Simulation summary

RhCo (P-6m2), +1% biaxial strain parallel to (11-20)
functional: MACE-MPA-0 (machine-learned potential)
energy relative to the unstrained cell: 3.400 meV/atom
mean in-plane stress, positive in tension: 4.176 GPa

Cd3Pr (R-3m), +1% biaxial strain parallel to (0001)
functional: LDA
calculated band gap: 0.00 eV

manganese antimonide (P63/mmc)
functional: revTPSS
net moment: 1.53 μB/atom
observed: saturation moment per atom = 1.8 μB (NiAs type, slight Mn excess)

NaCu2 (Fd-3m), cell parameters taken from NaPt2
functional: r2SCAN
Poisson's ratio (Hill average): 0.203
longitudinal speed of sound in a polycrystal: 3.632 km/s
transverse speed of sound in a polycrystal: 2.218 km/s
elastic Debye temperature: 280.2 K

MgZn3O4 (P3m1), -1.2% biaxial strain parallel to (0001)
functional: RPBE
remark: doubtful: the differences between the cells may be largely numerical noise or rounding
mean electron mass: 0.24 m_e

Hg4ZnTe5 (R3m)
functional: PBEsol
lattice constant a: 4.546 Å
lattice constant c: 55.74 Å
density: 7.521 g/cm³
mean distance to the nearest neighbour: 2.764 Å

GeSi3 (Cm), -1% axial strain in the [001] direction
functional: GFN1-xTB (tight binding)
energy relative to the unstrained cell: 0.678 meV/atom
uniaxial stress, positive in tension: -0.895 GPa

Zr3Te2S (R32)
functional: LDA
remark: without LO-TO splitting
top optical phonon: 265 cm-1

TiMo2ReS8 (P3m1), cell parameters taken from ZrMo2ReS8
functional: LDA
largest spin moment on one atom: 0.001 μB

NaSr2SiCl (P4mm)
functional: LDA
density of states within about 0.2 eV of the Fermi level: 0.302 states/eV per atom

ZrSSe (P21/m), on the lattice of SnSSe
functional: PBE+D3(BJ)
calculated band gap: 0.44 eV
observed: unstrained ZrSSe (alloy, P-3m1): band gap = 1.32 eV (optical absorption)

sinoite (disilicon dinitride oxide), -3% biaxial (001) strain at constant perpendicular cell length
functional: HSE06@PBE
calculated smallest direct gap: 7.248 eV

monoclinic HfO2 (P21/c)
functional: MACE-MPA-0 (machine-learned potential)
energy relative to the Pbca structure: -7.94 meV/atom

Ba2LaTaO6 (R-3), +3% biaxial strain parallel to (0001)
functional: PBE
energy relative to the unstrained cell: 18.88 meV/atom
mean in-plane stress, positive in tension: 6.083 GPa

GaVC2 (Cm), +1.5% biaxial strain parallel to (001)
functional: PBEsol
mean electron mass: 1.41 m_e

CdMnSeTe (Cm)
functional: PBEsol
net moment: 0.00 μB/atom